Computed values

Within DFT (PBEsol), HfZrMoCu [F-43m, No. 216] is found to have a DOS near E$_F$ (about ±0.2 eV) of 0.705 states/eV per atom, a mean Fermi speed of 4.243 10⁵ m/s, a Hill shear modulus of 59.43 GPa, an E$_{VRH}$ of 158.0 GPa, a stiffness matrix element C11 of 215.1 GPa and a stiffness matrix element C12 of 124.0 GPa.
Ga$_4$P$_2$AsSb [P3m1, No. 156] was studied in optB88-vdW, where its lowest optical-branch frequency at the BZ center (negative for an imaginary mode) equals 48.36 cm⁻¹.
Within rev-vdW-DF2, WSTe [P-3m1, No. 164] is found to have a cell volume per atom of 21.6 Å³/atom.
Within DFT-LDA, ScSbFe$_2$O$_6$ [R3, No. 146] (remark: not the ground state) is found to have a DOS near E$_F$ (about ±0.2 eV) of 0.659 states/eV per atom, an electron spin polarization in an energy window around E$_F$ of -99.94 % and a largest on-site spin moment of 3.761 μ_B.
Within DFT (PBEsol), In$_3$Ga$_5$P$_2$As$_6$ [R3m, No. 160] (at 1 GPa) is found to have a cell volume per atom of 23.7 Å³/atom.
Within DFT (r2SCAN), VNb$_2$C$_2$ [Immm, No. 71] (remark: without LO-TO splitting) is found to have a highest phonon wavenumber at q = 0 (without LO–TO splitting) of 686 cm⁻¹.
RbSrCO$_3$F [P-6m2, No. 187] (-1% biaxial strain in the (10-10) plane) was studied in hybrid DFT (HSE06), where its theoretical smallest direct gap equals 6.019 eV.
MgWS4 [P2/c] (-3% biaxial strain in the (100) plane) was studied in PET-MAD-S 1.6 (machine-learned potential) (remark: without LO-TO splitting), where its highest phonon wavenumber at q = 0 (without LO–TO splitting) equals 473 cm⁻¹.
In$_2$SbN [P-4m2, No. 115] was studied in TASK, where its DOS near E$_F$ (about ±0.4 eV) equals 0.418 states/eV per atom.
Au3AgBi2 [I4/mmm] was studied in DFT (PBEsol), where its cell volume per atom equals 23.2 Å³/atom.
BaSr$_3$Pd [I4mm, No. 107] was studied in SCAN+rVV10, where its cell volume per atom equals 46.9 Å³/atom.
As measured, NaHF2 (R-3m) has a refractive index of 1.33 (single crystal, at 589 nm, along c). Within DFT (PBEsol), NaHF$_2$ (sodium bifluoride) [Pnnm, No. 58] is found to have an average ε$_∞$ of 1.783 and a mean long-wavelength refractive index of 1.335.
Within DFT (PBEsol), Rb$_2$SrSe$_2$O$_8$ [R-3m, No. 166] is found to have an E$_f$ of -1.61 eV/atom.
Within vdW-DF3-opt1, La3FeBi [R3m] (-2% biaxial strain in the (0001) plane) is found to have a DOS near E$_F$ (about ±0.2 eV) of 0.860 states/eV per atom, an energy relative to the unstrained structure of 8.825 meV per atom and an average in-plane normal stress (+ tensile, − compressive) of -2.451 GPa.
Within DFT (PBEsol), MgNb$_2$O$_5$ [Cmcm, No. 63] is found to have an E$_f$ of -2.56 eV/atom.
Cs$_2$SrZn$_2$S$_4$ [C2/m, No. 12] was studied in DFT (PBEsol) (remark: doubtful), where its harmonic average of the effective mass of holes over crystal directions equals 0.818 m_0.
Within DFT (r2SCAN), La$_2$AgAuIn$_2$Ga$_4$ [C2, No. 5] (-0.8% biaxial strain in the (001) plane) is found to have a cell volume per atom of 22.0 Å³/atom.
Within MS-B86bl, BaAuGaSn2 [I4mm] is found to have a DOS near E$_F$ (about ±0.2 eV) of 0.331 states/eV per atom.
Within hybrid DFT (HSE06), TaZrWSi$_6$ [Fmm2, No. 42] is found to have a theoretical VBM–CBM gap of 0.00 eV.
Bi2OS2 [P4/nmm] (+4.5% shear strain between [001] and [100]) was studied in HSE06+D3, where its mean distance to the closest neighbouring atom equals 2.464 Å, its minimum distance from O to its nearest neighbors equals 2.310 Å and its distance from oxygen to the furthest atom in its first coordination sphere equals 2.343 Å.
CaPdAg [Imma] (on the lattice of CaPdCu) was studied in optB88-vdW, where its DOS near E$_F$ (about ±0.2 eV) equals 0.301 states/eV per atom.
YRu$_2$P$_2$ [I4/mmm, No. 139] was studied in rSCAN, where its E$_f$ equals -1.13 eV/atom.
In the lab, WIr3 (P63/mmc) shows a volume of 14.35 Å³/atom (diffraction). D019 WIr3 [P63/mmc] was studied in vdW-DF3-opt2, where its cell volume per atom equals 14.5 Å³/atom.
ScInN$_2$ [Pmmn, No. 59] was studied in DFT (r2SCAN), where its cell volume per atom equals 12.1 Å³/atom.
Y$_2$Sc$_2$Se$_3$S [Pm, No. 6] (-3% biaxial strain in the (001) plane) was studied in PET-OMat-S (machine-learned potential), where its cell volume per atom equals 21.0 Å³/atom.
CsLi2CeCl6 [R-3] was studied in DFT (r2SCAN), where its cell volume per atom equals 32.6 Å³/atom.
Within DFT (PBEsol), SnPb$_2$S$_2$I$_2$ [C2/m, No. 12] is found to have a theoretical VBM–CBM gap of 0.79 eV.
Within DFT (PBEsol), Mg$_4$CdTe$_5$ [I-4m2, No. 119] (remark: doubtful: two programs disagree under PBEsol) is found to have an α$_V$/3 (300 K) of 2.032 ppm/K.
Experiment gives MgS (Fm-3m) a volume of 17.61 Å³/atom (diffraction). Within DFT (r2SCAN), MgS [Pmmn] is found to have a cell volume per atom of 24.3 Å³/atom.
InGaAlP3 [Imm2] was studied in DFT (PBEsol), where its E$_f$ equals -0.38 eV/atom.
Within r2SCAN+rVV10, FeC2N2S2 [C2/m] (+1.5% uniaxial strain along [100]) (remark: not the ground state) is found to have a lowest optical-branch frequency at the BZ center (negative for an imaginary mode) of 125.5 cm⁻¹.
Within hybrid DFT (HSE06), Ca$_3$STe$_2$ [I4/mmm, No. 139] (on the lattice of Sr3STe2) is found to have a theoretical VBM–CBM gap of 2.76 eV.